Calculated properties

hexagonal Ba₄Co₂AuZn [P6̄m2, No. 187] | r2SCAN | volume 37.4 Å³ per atom
tetragonal Mg₂GdLi [I4/mmm, No. 139] | PBEsol+U | magnetic moment 0.00 μB per atom
orthorhombic Pb₅STe₂Se₂ [Imm2, No. 44] | r2SCAN | computed band gap 0.65 eV
monoclinic C₂H₄O₂SSe [Pc, No. 7], at a pressure of 4.5 GPa | LDA | computed smallest direct gap 2.825 eV
powellite (CaMoO₄) | evGW0@r2SCAN | computed band gap 6.10 eV; vs experiment: band gap 4.76 eV (single crystal, optical absorption edge)
rhombohedral Ba₂LaTaO₆ [R3̄, No. 148], uniaxial strain ∥ [11̄00]: -0.75% | GW (G₀W₀@PBE) (remark: doubtful: the cells may differ in a second way, such as a distortion that only some of them made, so their differences needn't come from the stated change) | computed band gap 4.97 eV
tetragonal K₃AlF₆ [I4/m, No. 87], cell parameters taken from Rb₃AlF₆ | G0W0+BSE | binding energy of the lowest direct exciton 1.862 eV | energy of the lowest bright exciton 9.238 eV | refractive index at 589 nm with excitons 1.353; vs experiment: unstrained K3AlF6 (I41/a): refractive index 1.377 (at 589 nm)
Pt2Ni3AgAl6 [Amm2] | PET-OMat-S (machine-learned potential) (remark: without LO-TO splitting) | highest zone-center phonon 357 cm⁻¹
monoclinic PbMg₂Se₃ [P2₁/m, No. 11] | PET-OMat-S (machine-learned potential) | bulk modulus 54 GPa
monoclinic TaHf₂S₂Se₄ [Cm, No. 8] | rVV10 (remark: without LO-TO splitting) | highest zone-center phonon 300 cm⁻¹
monoclinic Sr₂MgNbO₆ [C2/m, No. 12], +1.5% biaxial strain parallel to (001) | r2SCAN | longest distance from Nb to its first shell of neighbours 1.982 Å | strain normal to the (001) plane -1.058 %
rhombohedral Bi₈Te₃ [R3̄m, No. 166], uniaxial strain ∥ [0001]: -1% | r2SCAN+D3(BJ) | energy relative to the unstrained cell 0.295 meV/atom | uniaxial stress, positive in tension -0.268 GPa